Na2CeNiO4 (P4122) by r²SCAN+U => bulk modulus 100 GPa
hexagonal GaP by HSE06 => theoretical minimum direct band gap 2.17 eV, theoretical E_gap with SO coupling 2.14 eV; vs measured: GaP (P63mc): band gap 2.19 eV (nanostructure, film, 10 K, photoluminescence excitation)